Computed values

ScAlO3 [Cm] by SevenNet-l3i5 (machine-learned potential) → shear modulus (Hill average) 65.68 GPa, Young's modulus (Hill average) 173.1 GPa, Poisson's ratio (Hill average) 0.318, longitudinal speed of sound in a polycrystal 8.258 km/s, transverse speed of sound in a polycrystal 4.268 km/s, elastic Debye temperature 638.7 K [measured: ScAlO3 (Pnma): transverse speed of sound = 4.86 km/s (polycrystal, bulk density 4.15 g/cm3); ScAlO3 (perovskite, Pnma): shear modulus = 140 GPa (isotropic aggregate value), longitudinal speed of sound = 10.08 km/s (isotropic aggregate value)]
hexagonal Sn4AlInO2 [#187] by SevenNet-0 (machine-learned potential) → shear modulus (Hill average) 4.93 GPa, Young's modulus (Hill average) 14.08 GPa, elastic constant C11 51.05 GPa, elastic constant C12 35.36 GPa, elastic constant C13 23.64 GPa, elastic constant C33 35.61 GPa
monoclinic GaSc4YN6 [#5] by SevenNet-l3i5 (machine-learned potential) → shear modulus (Hill average) 113.9 GPa, Young's modulus (Hill average) 285.8 GPa
Hg2Cd2SeSTe2 [Pmm2] by Stillinger-Weber (force field) → shear modulus (Hill average) 20.45 GPa, Young's modulus (Hill average) 53.83 GPa, Poisson's ratio (Hill average) 0.316, longitudinal speed of sound in a polycrystal 3.322 km/s, transverse speed of sound in a polycrystal 1.723 km/s, elastic Debye temperature 185.0 K
tetragonal Rb3CsI2Br2 [#139] by DFT (PBE) → shear modulus (Hill average) 5.10 GPa, Young's modulus (Hill average) 13.06 GPa, elastic constant C11 22.39 GPa, elastic constant C12 3.30 GPa, elastic constant C13 3.52 GPa
rhombohedral Ag5Ge2 [#166] by MACE-MPA-0 (machine-learned potential) → shear modulus (Hill average) 15.22 GPa, Young's modulus (Hill average) 42.63 GPa, elastic constant C11 105.7 GPa, elastic constant C12 68.31 GPa, elastic constant C13 49.27 GPa, elastic constant C33 101.4 GPa
hcp Li by MEAM (force field) → shear modulus (Hill average) 5.31 GPa, Young's modulus (Hill average) 14.12 GPa, Poisson's ratio (Hill average) 0.329, longitudinal speed of sound in a polycrystal 6.198 km/s, transverse speed of sound in a polycrystal 3.130 km/s, elastic Debye temperature 377.2 K [measured: Debye temperature = 355 K (hcp, calorimetric); Li (Im-3m): shear modulus = 4.22 GPa, Young's modulus = 7.82 GPa (acoustic pulse-echo), longitudinal speed of sound = 6030 m/s; Li (bcc, Im-3m): Poisson's ratio = 0.36 (polycrystal, derived from measured elastic moduli); Li (cubic, Im-3m): transverse speed of sound = 2.706 km/s (0 K)]
orthorhombic TiNbSi4 [#22] by PET-OMat-S (machine-learned potential) → shear modulus (Hill average) 116.3 GPa, Young's modulus (Hill average) 279.7 GPa
AlN [F-43m] by DFT-LDA → shear modulus (Hill average) 123.2 GPa, Young's modulus (Hill average) 309.9 GPa, elastic constant C11 301.3 GPa, elastic constant C12 168.3 GPa, elastic constant C44 186.1 GPa [measured: AlN (P63mc): shear modulus = 127 GPa (ceramic, hot pressed, 1% porosity), Young's modulus = 340 GPa]
WZ AlAs by DFT (PBEsol) → shear modulus (Hill average) 37.84 GPa, Young's modulus (Hill average) 96.67 GPa, elastic constant C11 128.2 GPa, elastic constant C12 50.62 GPa, elastic constant C13 36.73 GPa [measured: AlAs (F-43m): shear modulus = 42.4 GPa, Young's modulus = 116 GPa]
tetragonal Sn2SrPbO6 [#123] by r2SCAN meta-GGA → shear modulus (Hill average) 96.97 GPa, Young's modulus (Hill average) 244.2 GPa, elastic constant C11 313.3 GPa, elastic constant C12 96.41 GPa, elastic constant C13 96.35 GPa
orthorhombic GaIn3N4 [#38] by PET-OMat-S (machine-learned potential) → shear modulus (Hill average) 63.62 GPa, Young's modulus (Hill average) 163.4 GPa, Poisson's ratio (Hill average) 0.284, Vickers hardness (empirical estimate) 9.606 GPa, longitudinal speed of sound in a polycrystal 5.693 km/s, transverse speed of sound in a polycrystal 3.124 km/s
tetragonal SnPbO2 [#99] by DFT-LDA → shear modulus (Hill average) 23.96 GPa, Young's modulus (Hill average) 61.33 GPa, elastic constant C11 103.4 GPa, elastic constant C12 90.90 GPa, elastic constant C13 25.21 GPa
rock-salt InAs by PET-OMAD-S (machine-learned potential) → shear modulus (Hill average) 26.24 GPa, Young's modulus (Hill average) 69.82 GPa, elastic constant C11 151.3 GPa, elastic constant C12 27.41 GPa, elastic constant C44 13.48 GPa, Poisson's ratio (Hill average) 0.331 [measured: InAs (F-43m): shear modulus = 28 GPa, Young's modulus = 74 GPa, Poisson's ratio = 0.28 (polycrystal)]
Na [Im-3m] by MACE-MPA-0 (machine-learned potential) → shear modulus (Hill average) 2.60 GPa, Young's modulus (Hill average) 6.97 GPa, elastic constant C11 8.15 GPa, elastic constant C12 6.91 GPa, elastic constant C44 6.02 GPa, Poisson's ratio (Hill average) 0.341 [measured: shear modulus = 2.53 GPa, Young's modulus = 6.8 GPa (bcc, 298 K), C11 = 7.59 GPa (bcc), C12 = 6.22 GPa (single crystal, 299 K, low reliability), C44 = 4.2 GPa (cubic, single crystal, 298 K, adiabatic), Poisson's ratio = 0.315]
InScN2 [P3m1] by DFT (PBEsol) → shear modulus (Hill average) 47.06 GPa, Young's modulus (Hill average) 126.9 GPa, elastic constant C11 224.9 GPa, elastic constant C12 124.2 GPa, elastic constant C13 106.5 GPa
cubic SnO2 [#227] by MACE-MPA-0+D3(BJ) (machine-learned potential) → shear modulus (Hill average) 10.51 GPa, Young's modulus (Hill average) 29.90 GPa, elastic constant C11 71.00 GPa, elastic constant C12 61.83 GPa, elastic constant C44 18.12 GPa [measured: SnO2 (P42/mnm): shear modulus = 101.7 GPa, Young's modulus = 263 GPa (298 K)]
rhombohedral In2TeS [#166] by SevenNet-0 (machine-learned potential) → shear modulus (Hill average) 5.23 GPa, Young's modulus (Hill average) 15.16 GPa, elastic constant C11 57.28 GPa, elastic constant C12 51.58 GPa, elastic constant C13 42.70 GPa, elastic constant C33 62.85 GPa
tetragonal Ca4SbAs [#107] by MACE-MPA-0 (machine-learned potential) → shear modulus (Hill average) 26.34 GPa, Young's modulus (Hill average) 62.58 GPa, elastic constant C11 60.02 GPa, elastic constant C12 14.08 GPa, elastic constant C13 16.83 GPa, elastic constant C33 91.29 GPa
monoclinic Al3Cu [#12] by EAM (force field) → shear modulus (Hill average) 62.54 GPa, Young's modulus (Hill average) 164.8 GPa, Poisson's ratio (Hill average) 0.318, longitudinal speed of sound in a polycrystal 7.405 km/s, transverse speed of sound in a polycrystal 3.828 km/s, elastic Debye temperature 528.7 K
orthorhombic TaTiSiGe [#25] by PET-OMat-S (machine-learned potential) → shear modulus (Hill average) 51.89 GPa, Young's modulus (Hill average) 138.7 GPa, Poisson's ratio (Hill average) 0.337, longitudinal speed of sound in a polycrystal 4.990 km/s, transverse speed of sound in a polycrystal 2.475 km/s, elastic Debye temperature 327.2 K
tetragonal Al2NiRu [#123] by MACE-MPA-0 (machine-learned potential) → shear modulus (Hill average) 109.0 GPa, Young's modulus (Hill average) 274.8 GPa, elastic constant C11 328.4 GPa, elastic constant C12 88.47 GPa, elastic constant C13 143.2 GPa, elastic constant C33 319.1 GPa
cubic ZnMg3O4 [#221] by PET-OMAD-S (machine-learned potential) → shear modulus (Hill average) 113.5 GPa, Young's modulus (Hill average) 279.3 GPa, elastic constant C11 289.0 GPa, elastic constant C12 114.6 GPa, elastic constant C44 135.3 GPa
rhombohedral LuScO3 [#167] by SevenNet-l3i5+D3(BJ) (machine-learned potential) → shear modulus (Hill average) 40.73 GPa, Young's modulus (Hill average) 111.2 GPa, elastic constant C11 253.3 GPa, elastic constant C12 207.1 GPa, elastic constant C13 72.42 GPa, elastic constant C33 147.8 GPa
rhombohedral MoWTaP3 [#146] by SevenNet-0 (machine-learned potential) → shear modulus (Hill average) 64.82 GPa, Young's modulus (Hill average) 176.8 GPa, elastic constant C11 255.2 GPa, elastic constant C12 158.6 GPa, elastic constant C13 208.3 GPa, elastic constant C33 368.7 GPa
cubic Ni2CoMo [#216] by EAM (force field) → shear modulus (Hill average) 35.71 GPa, Young's modulus (Hill average) 99.46 GPa, elastic constant C11 160.9 GPa, elastic constant C12 150.9 GPa, elastic constant C44 96.32 GPa, Poisson's ratio (Hill average) 0.393
brookite TiO2 by DFT (PBEsol) → shear modulus (Hill average) 85.37 GPa, Young's modulus (Hill average) 225.8 GPa, Poisson's ratio (Hill average) 0.323, longitudinal speed of sound in a polycrystal 8.855 km/s, transverse speed of sound in a polycrystal 4.532 km/s [measured: TiO2 (phase not stated): Young's modulus = 287 GPa (single crystal), longitudinal speed of sound = 9.15 km/s (298 K); TiO2 (rutile, P42/mnm): Poisson's ratio = 0.277 (single crystal, 298 K, Hill average from single-crystal constants, ultrasonic pulse), transverse speed of sound = 5.076 km/s (single crystal, 298 K, Hill average from single-crystal constants, Brillouin scattering); TiO2 (tetragonal): shear modulus = 113 GPa (polycrystal, 293 K)]
hexagonal Sr3BPO3 [#194] by SevenNet-0 (machine-learned potential) → shear modulus (Hill average) 28.94 GPa, Young's modulus (Hill average) 72.62 GPa, elastic constant C11 112.1 GPa, elastic constant C12 41.36 GPa, elastic constant C13 30.22 GPa, elastic constant C33 52.47 GPa
GaPO4 [I-4], on the lattice of AlPO4 by DFT (PBE) → shear modulus (Hill average) 19.87 GPa, Young's modulus (Hill average) 46.88 GPa, elastic constant C11 59.15 GPa, elastic constant C12 -10.72 GPa, elastic constant C13 19.51 GPa
hexagonal NbTa2N3 [#194] by PET-OMat-S (machine-learned potential) → shear modulus (Hill average) 180.4 GPa, Young's modulus (Hill average) 455.0 GPa, elastic constant C11 495.9 GPa, elastic constant C12 207.0 GPa, elastic constant C13 199.6 GPa, elastic constant C33 676.4 GPa
fluorite-type BaBr2 [#225] by DFT (PBEsol) → shear modulus (Hill average) 10.46 GPa, Young's modulus (Hill average) 27.91 GPa, elastic constant C11 49.10 GPa, elastic constant C12 17.68 GPa, elastic constant C44 7.92 GPa
cubic AlB3P4 [#215] by MACE-MPA-0 (machine-learned potential) → shear modulus (Hill average) 54.56 GPa, Young's modulus (Hill average) 140.6 GPa, elastic constant C11 154.7 GPa, elastic constant C12 89.08 GPa, elastic constant C44 76.73 GPa, Poisson's ratio (Hill average) 0.289